## Pd2ErGe (#62)
DFT (r2SCAN) results
bulk modulus: 132 GPa

## Ni2CrO5B ludwigite
r2SCAN+U results
bulk modulus: 199 GPa

## Mo3K2O10 (#15)
DFT (r2SCAN) results
bulk modulus: 25 GPa

## Nb3GeN (#63)
DFT (r2SCAN) results
bulk modulus: 225 GPa

## In2Hg2Sr (#139)
r2SCAN+rVV10 results
bulk modulus: 51 GPa

## WCdN2 (#186)
r2SCAN+rVV10 results
bulk modulus: 212 GPa

## ZrSiS (#129)
r2SCAN+rVV10 results
bulk modulus: 137 GPa
measured: bulk modulus = 141 GPa (tetragonal PbFCl-type, high-pressure synchrotron XRD)

## Ni6WTi (#123)
DFT (r2SCAN) results
bulk modulus: 232 GPa

## Bi2SeS2 (#166)
r2SCAN+D4 results
bulk modulus: 32 GPa

## Zn2SiS4 (#121)
DFT (r2SCAN) results
bulk modulus: 51 GPa

## Nb2InB (P63/mmc)
r2SCAN+rVV10 results
bulk modulus: 157 GPa

## SnY3Te2 (#15)
DFT (r2SCAN) results
bulk modulus: 61 GPa

## CaTiO3 (R3c)
DFT (r2SCAN) results
bulk modulus: 150 GPa
measured: CaTiO3 (perovskite, Pnma): bulk modulus = 177 GPa (adiabatic)

## Pb3Zr5 (#193)
r2SCAN+rVV10 results
bulk modulus: 108 GPa

## Cu3Ca2Ge5 (#72)
DFT (r2SCAN) results
bulk modulus: 81 GPa

## Ni2AsTe2 (P63/mmc)
r2SCAN+rVV10 results
bulk modulus: 43 GPa